DFT (LDA) predicts that AlCu6Si [Pmm2, #25] (remark: doubtful: it includes the strain energy of another functional's geometry) has a ΔEf of -0.16 eV/atom. DFT-r2SCAN predicts that Ti2Ta2Ru5Al [Amm2] (+2% uniaxial strain along [001]) (remark: doubtful) has an electronic density of states near the Fermi level (within about 0.2 eV) of 0.309 states/eV per atom. MACE-MPA-0 (machine-learned potential) predicts that LaIr5 [P6/mmm] has a wavenumber of the lowest-lying optical phonon at the Brillouin zone centre (negative if imaginary) of 32.13 cm⁻¹. DFT-PBEsol gives Zn3Zr [Pm-3m, #221] an electronic density of states near the Fermi level (within about 0.2 eV) of 0.652 states/eV per atom, a ⟨vF⟩ of 4.225 10⁵ m/s, a GH of 51.99 GPa, an E_Hill of 134.7 GPa, a C11 of 146.9 GPa and a C12 of 90.88 GPa. DFT-PBEsol predicts that CrAgS2 [R3m, #160] (-1% biaxial strain in the (0001) plane) has a maximum spin magnetic moment on a single atom of 2.579 Bohr magnetons, a ΔE vs. the undeformed cell of 1.351 meV per atom and an avg. in-plane stress (+ = tension) of -1.255 GPa. When CrAgS2 (R3m) is measured, the ordered moment is 2.66 μB (for Cr, at 1.5 K, by neutron diffraction, on a powder). PBE0@PBE predicts that GeSi2O6 [C222, #21] (+1.6% uniaxial strain along [001]) has a theoretical direct band gap of 7.159 eV. DFT-PBEsol predicts that antifluorite PbMg2 (remark: doubtful: the k-mesh, or the interpolation on it, may be too coarse) has an electronic density of states near the Fermi level (within about 0.2 eV) of 0.106 states/eV per atom. PET-MAD-S 1.6 (machine-learned potential) predicts that GeSn4C5 [R3m, #160] (remark: doubtful: it includes the strain energy of another functional's geometry) has a ΔEf of 1.17 eV/atom. PBEsol+D3 gives an atomically thin sheet of GaInSe2 (remark: doubtful) a valence band maximum below the vacuum level of 5.80 eV. DFT-PBEsol gives SnC [P63mc, #186] (-1.6% uniaxial strain along [1-100]) a cell volume per atom of 15.7 Å^3/atom. PET-OMat-S (machine-learned potential) gives marcasite-type FeSe2 a cell volume per atom of 16.6 Å^3/atom. In the lab, FeSe2 (Pnnm) shows a volume of 16.48 Å³/atom (50 K, diffraction). DFT-PBEsol gives AlCu7 [R-3m, #166] (-1.6% biaxial strain in the (11-20) plane) an electronic density of states near the Fermi level (within about 0.2 eV) of 0.295 states/eV per atom, a ΔE vs. the undeformed cell of 4.890 meV per atom and an avg. in-plane stress (+ = tension) of -3.956 GPa. PBE+D3 gives Al2AsSb [P3m1, #156] a hole conductivity effective mass (directional harmonic mean) of 0.235 m_e. DFT-PBE predicts that Sn6Fe6Tm [P6/mmm, #191] has a ΔEf of -0.10 eV/atom. DFT-PBE predicts that Ni2LuB2C [I4/mmm, #139] (-0.5% biaxial strain in the (110) plane) has an electronic density of states near the Fermi level (within about 0.2 eV) of 0.490 states/eV per atom, a ΔE vs. the undeformed cell of 0.656 meV per atom and an avg. in-plane stress (+ = tension) of -2.000 GPa. DFT-r2SCAN predicts that Ba2BiSbO6 [Fm-3m] has a cell volume per atom of 15.8 Å^3/atom. In the lab, it shows a volume of 15.79 Å³/atom (diffraction). DFT-PBEsol gives NbAs [I41md] (+3% uniaxial strain along [100], other dimensions held) a wavenumber of the lowest-lying optical phonon at the Brillouin zone centre (negative if imaginary) of 143.6 cm⁻¹. DFT-PBE gives Al2Sc3YN6 [C2, #5] (-2% biaxial strain in the (001) plane) a theoretical bandgap of 0.51 eV. rev-vdW-DF2 predicts that Sn2OH2 [C2/m, #12] (-0.75% biaxial strain in the (010) plane) has a cell volume per atom of 16.7 Å^3/atom. DFT-PBE predicts that Pd3Co5Fe8 [Cmm2, #35] (+3% biaxial strain in the (001) plane) has a cell volume per atom of 12.9 Å^3/atom. SevenNet-l3i5 (machine-learned potential) predicts that ZrTiO4 [Cmmm, #65] has a wavenumber of the lowest-lying optical phonon at the Brillouin zone centre (negative if imaginary) of -203.4 cm⁻¹. mBJ gives Ti2LuCsO6 [Amm2, #38] (at 3 GPa) a hole conductivity effective mass (directional harmonic mean) of 1.721 m_e. DFT (LDA) gives Al2GaBN4 [Pm, #6] a theoretical direct band gap of 3.981 eV. PBE+U gives Co5HgO8 [F-43m, #216] a length of lattice vector a of 8.339 Å. DFT-r2SCAN predicts that MoAlN2 [P-3m1, #164] (on the lattice of VMoN2) has a mean distance to the closest neighbouring atom of 2.070 Å and a ⟨d⟩ from the Al site to its 6 NNs of 2.016 Å. DFT-PBEsol gives GaSc3YN5 [Cm, #8] an electron effective mass of 0.27 m_e. DFT-PBEsol gives Ag3CuCo2Sn2 [Amm2] (-3% uniaxial strain along [100]) a cell volume per atom of 15.4 Å^3/atom. DFT-PBE gives ZrCo2Si6 [I4/mmm, #139] an electronic density of states near the Fermi level (within about 0.2 eV) of 0.456 states/eV per atom. PBE+D3(BJ) predicts that ReMo3S4Se4 [P-6m2, #187] has a cell volume per atom of 18.5 Å^3/atom. DFT-PBEsol predicts that TiO2(B) [C2/m, #12] has an electron effective mass of 2.01 m_e. In the lab, TiO2 (anatase, I41/amd) shows an electron mass of 1 m_e (smallest effective mass, slightly oxygen-deficient). PET-MAD-S 1.6 (machine-learned potential) predicts that InY3N4 [Pm-3m, #221] has a cell volume per atom of 14.3 Å^3/atom. DFT-r2SCAN gives V2Se5 [I4/mmm, #139] (at 2 GPa) a length of lattice vector a of 6.415 Å, a unit-cell parameter c of 11.13 Å, a crystallographic density Dx of 3.602 g/cm3, a mean distance to the closest neighbouring atom of 2.289 Å, a shortest V–neighbor distance in the first coordination shell of 2.229 Å and a maximum first-shell V–neighbour separation r_max of 2.335 Å.